formula & space group & case & lab value & method & remark & result \\
\hline
Mg3Li2Au & P-3m1, #164 & +0.75% isotropic strain within the (10-10) plane & - & RPBE & - & mean atomic volume 19 Å3/atom \\
SrAl2PbO6 & P4/mmm, #123 & - & - & r²SCAN & - & density of states within about 0.2 eV of the Fermi energy 0.512 states/eV per atom \\
Sr2HfMnO6 & P4/mmm, #123 & - & - & WC & not the ground state & highest spin moment of any atom 2.627 μB \\
Li4MoFe3P4 & Amm2, #38 & -2% isotropic strain within the (100) plane & - & SevenNet-l3i5 (machine-learned potential) & - & mean atomic volume 14 Å3/atom \\
sodium chloride & - & uniaxial [111] strain of -3% & unstrained NaCl (NaCl type, Fm-3m): band gap 8.5 eV & GW (G₀W₀@PBE) & - & calculated minimum direct band gap 8.044 eV \\
PdNi3Ge4 & P21/m, #11 & - & - & MACE-MPA-0 (machine-learned potential) & - & mean atomic volume 14 Å3/atom \\
CsRbSn2I6 & P4/mmm & - & Cs0.5Rb0.5SnI3 (alloy, Pnma): band gap 1.5 eV (film, photoluminescence peak) & GGA-PBEsol & doubtful: the gap is so narrow that the bands may be crossed or inverted & calculated band-gap energy 0.1 eV \\
Ba2ScTaO6 & P4/mmm, #123 & - & - & PET-OMat-S (machine-learned potential) & - & c44 87.29 GPa; Hill-averaged Poisson ratio 0.236; isotropic aggregate V_P 6.179 km/s; shear sound speed (polycrystalline) 3.634 km/s; Debye temperature from elastic constants 492.6 K \\
Cr3In2 & R-3m, #166 & - & - & GGA-PBE & - & mean atomic volume 16 Å3/atom \\
Zr2RhAuSn2 & R3m, #160 & - & - & LDA & - & m_h* (harmonic average over directions) 0.563 m₀ \\
Sb2WO6 & Aea2, #41 & +2% isotropic strain within the (010) plane & unstrained Sb2WO6 (P-1): volume 14.04 Å³/atom (295 K, diffraction) & PET-OMat-S (machine-learned potential) & doubtful: it relaxed to a cell whose proportions differ from the given one's by over 8% & mean atomic volume 15 Å3/atom \\
BaSrTi2O6 & R3m & -2.4% biaxial strain in the (0001) plane & - & GGA-PBE & - & strain-induced change in total energy 15.81 meV atom⁻¹; mean in-plane stress (negative in compression) -8.278 GPa \\
InGaAl3P5 & Imm2, #44 & - & - & revPBE+D3(BJ) & doubtful: it includes the strain energy of another functional's geometry & ΔE_f -0.4 eV/atom \\
Ti2CrC2N & I4mm, #107 & - & - & GGA-PBEsol & - & magnetic moment 0.2 μB per atom \\
Ta2W2Mo & Fmm2, #42 & uniaxially strained by -2.4% along [001], zero transverse strain & - & EAM (force field) & - & strain-induced change in total energy 12.34 meV atom⁻¹; uniaxial normal stress (compression negative) -10.14 GPa \\
PtSb2 & P-3m1 & - & PtSb2 (Pa-3): band gap 0.1 eV & WC & - & calculated band-gap energy 0.0 eV \\